With AM05, we obtain for tetragonal RhSn2 (I4/mcm) a cell parameter a of 6.395 Å and a unit-cell edge length c of 5.652 Å. In experiments on it, a = 6.4, c = 5.64 Å (C16, above 500 C form). Calculations on tetragonal AlInP2 (I-42d) with r²SCAN yield a mean atomic volume of 22.9 Å^3/atom. With an optimally tuned hybrid with spin-orbit coupling, we obtain for orthorhombic Ba3Se7Th (Imm2) (after r2SCAN+rVV10 structural relaxation) a calculated Eg (direct) of 2.33 eV. With revTPSS, we obtain for Th7Rh3 (P63mc) a mean atomic volume of 26.6 Å^3/atom. In experiments on it, the volume is 27.40 Å³/atom (diffraction). Calculations on akimotoite (magnesium metasilicate) with vdW-DF3-opt2 yield a cell parameter a of 4.760 Å and a unit-cell edge length c of 13.604 Å. In the lab, it shows a = 4.735, c = 13.576 Å (akimotoite (ilmenite type), 298 K, after decompression from high-pressure run). With GGA-PBEsol, we obtain for CaGa2O4 (Pna21) a cell parameter a of 10.313 Å, a length of lattice vector b of 7.715 Å and a unit-cell edge length c of 9.124 Å. In the lab, it shows a = 10.189, b = 7.725, c = 9.032 Å (diffraction, on the paper's own axes). With RPBE, we obtain for Zn2In2S5 (R3m) a mean atomic volume of 24.1 Å^3/atom. As measured, it has a volume of 22.00 Å³/atom (diffraction). With GGA-PBE, we obtain for α-AlCe3 a cell parameter a of 6.702 Å and a unit-cell edge length c of 5.337 Å. As measured, it has a = 7.04, c = 5.45 Å (hexagonal). With rev-vdW-DF2, we obtain for layered perovskite lanthanum dititanate (P2_1) a ΔEf of -3.54 eV atom⁻¹. Calculations on double perovskite barium magnesium tungstate with PBE+U yield an optical permittivity ε_opt of 4.43. With AM05, we obtain for cubic Laves phase HfV2 a mean atomic volume of 15.7 Å^3/atom. In experiments on it, the volume is 16.97 Å³/atom (diffraction). Calculations on orthorhombic ISSc (Pmmn) with SCAN yield a cell parameter a of 3.915 Å, a length of lattice vector b of 5.072 Å and a unit-cell edge length c of 9.276 Å. With revPBE+D3, we obtain for bromargyrite (silver bromide) an εs of 11.9. Experimentally, it has a static permittivity of 12.4 (bromirite). Calculations on fangite (AsS4Tl3) with PBE0 yield a calculated E_gap of 3.34 eV. Measurements on it find a band gap of 1.8 eV. Calculations on hexagonal O6RbScSe2 (P6_3mc) with r²SCAN0 yield a ΔEf of -1.90 eV atom⁻¹. With vdW-DF3-opt2, we obtain for EuIrGe3 (I4mm) a spin moment of europium of 6.69 μB.